With vdW-DF2, we obtain for Mg₂La₃Ag in #123 a density of states within about 0.2 eV of the Fermi energy of 1.083 states/eV per atom.
With PBEsol, we obtain for Ba₂RuRhGe₂ in #115 a density of states within about 0.2 eV of the Fermi energy of 0.584 states/eV per atom, a modulus of rigidity (Hill average) of 22.05 GPa, an aggregate Young's modulus Y (VRH) of 53.04 GPa, a C11 of 119.8 GPa, a C12 of 42.67 GPa and a C13 of 14.56 GPa.
With PBEsol, we obtain for Nb₃CuAg in #107 (remark: doubtful: it relaxed to a cell whose proportions differ from the given one's by over 8%) a density of states within about 0.4 eV of the Fermi energy of 0.617 states/eV per atom, a maximum zone-centre vibrational frequency of the computational cell of 250.6 cm^-1 and a Nb₃Cu₂–Nb₃Ag₂ mixing energy (I4/mmm endmembers as reference) of 9.225 meV per atom.
Calculations on KInCl₃ in #146 (-0.5% biaxial strain in the (0001) plane) with HSE06 yield a theoretical smallest valence-to-conduction band gap at the same k-point of 3.372 eV.
Calculations on Mg₃ZnSe₄ in #121 with HISS yield a theoretical smallest valence-to-conduction band gap at the same k-point of 3.766 eV and a harmonic average of the effective mass of holes over crystal directions of 0.479 m_e.
Experiment gives NbAs (I41md) a volume of 17.39 Å³/atom (diffraction). With LDA, we obtain for NbAs in #109 a V/N of 16.8 Å³/atom.
With r2SCAN, we obtain for SiGeO₄ in #9 (+1.6% biaxial strain in the (001) plane) a static dielectric constant ε_0 of 4.3.
As measured, CdI2 (R-3m) has a volume of 35.47 Å³/atom (diffraction). With rVV10, we obtain for 6H-CdI₂ in #156 a V/N of 36.6 Å³/atom.
With PBEsol, we obtain for VNbCSn in P-6m2 an electron-phonon resistivity at 300 K of 19.3 μΩ·cm.
Calculations on Mg₂ZnO₃ in #63 with r2SCAN yield a cell length a of 4.221 Å, a length of lattice vector b of 12.69 Å, a lattice parameter c of 4.221 Å, a crystal density of 4.758 g/cm³ and a nearest-neighbor distance averaged over all atoms of 2.094 Å.
With PBEsol, we obtain for Zn₄Al₃GaP₄O₄ in #1 a harmonic average of the effective mass of holes over crystal directions of 0.841 m_e, a modulus of rigidity (Hill average) of 40.34 GPa, an aggregate Young's modulus Y (VRH) of 106.3 GPa, a maximum zone-centre vibrational frequency of the computational cell of 622.5 cm^-1, a ZnGaPO–ZnAlPO mixing energy (Pca21 endmembers as reference) of 0.239 meV per atom and a Poisson's ratio from the Hill-averaged bulk and shear moduli of 0.318.
With vdW-DF-cx, we obtain for LaCo₂In₂B in #123 a density of states within about 0.2 eV of the Fermi energy of 0.612 states/eV per atom, a spin polarization ratio near the Fermi energy of 18.89 % and a highest spin magnetic moment among all atomic sites of 0.687 μB.
With PET-OMat-S (machine-learned potential), we obtain for InGa₇Sb₈ in #216 a modulus of rigidity (Hill average) of 26.51 GPa, an aggregate Young's modulus Y (VRH) of 65.09 GPa, a C11 of 64.42 GPa, a C12 of 27.50 GPa, a C44 of 33.79 GPa and a maximum zone-centre vibrational frequency of the computational cell of 205.3 cm^-1.
With r2SCAN, we obtain for CsRbK₂Au₂Bi₂ in #6 (remark: doubtful) a harmonic average of the effective mass of holes over crystal directions of 1.649 m_e.
Calculations on Na₂LiAgAu₂C₆ in #5 with r2SCAN yield an average distance d_avg from Ag to the 2 nearest atoms of 2.034 Å.
Calculations on Li₂BaSe₂ in #139 with PBEsol+D3(BJ) (remark: doubtful) yield a m_e* of 0.41 m_e.